Computed values

With DFT-PBE, we obtain for Ge2Pb3C3Sn2 (P3m1) a density of 7.643 g/cm³, an average nearest-neighbor distance ⟨dNN⟩ of 2.362 angstrom, a lattice parameter along the a axis of 3.545 angstrom, a length of lattice vector c of 20.77 angstrom and an average distance from the Pb site to its first coordination shell of 2.407 angstrom.

Calculations on La1 Pd2 Si2 (I4/mmm) with DFT-PBEsol yield a cell volume per atom of 18 Å³ per atom.

Calculations on HfTiO4 (P21/m) with DFT-PBEsol (remark: without LO-TO splitting) yield a highest optical phonon frequency at Γ of 982 cm^-1.

Calculations on a 2D slab of S1 Se1 Ti1 (same cell size and shape as SnSSe) with HSE06+SOC (remark: doubtful) yield an EA of 5.2 eV.

With SevenNet-l3i5 (machine-learned potential), we obtain for Al1 Ga1 In2 O6 (R3) a lowest optical phonon frequency at Γ (imaginary shown as negative) of 133.8 cm^-1.

In the lab, TbAu2In (Fm-3m) shows a volume of 20.65 Å³/atom (diffraction). Calculations on TbAu2In (Fm-3m) with DFT-PBE yield a cell volume per atom of 22 Å³ per atom.

With revPBE, we obtain for Fe1 Ni1 Pt2 (P4/mmm) (+2% uniaxial deformation along [001], cell otherwise fixed) a N(E) within ~0.2 eV of EF of 0.792 states/eV per atom, a Fermi-surface average of vF of 3.687 10⁵ m/s, a spin polarisation near the Fermi level of -54.01 % and a maximum local spin moment of 3.217 μB.

With PET-OMat-S (machine-learned potential), we obtain for Br1 Mg2 Sb1 (R-3m) (remark: without LO-TO splitting) a highest optical phonon frequency at Γ of 231 cm^-1.

Calculations on a 2D slab of Ga1 S3 Sb1 with HSE03 yield a calculated VBM–CBM gap of 1.2 eV.

Calculations on Al1 Bi1 O6 Sc2 (R3) (uniaxial [0001] strain of -2%) with DFT-r2SCAN yield a calculated VBM–CBM gap of 2.8 eV.

With RPBE, we obtain for ordered Sc0.5Ga0.5N (P3m1) a calculated VBM–CBM gap of 2.6 eV.

With DFT-PBEsol, we obtain for H2 Mg1 (Imma) (initial symmetry C2/m) an energy relative to the rutile phase of 129.2 meV per atom.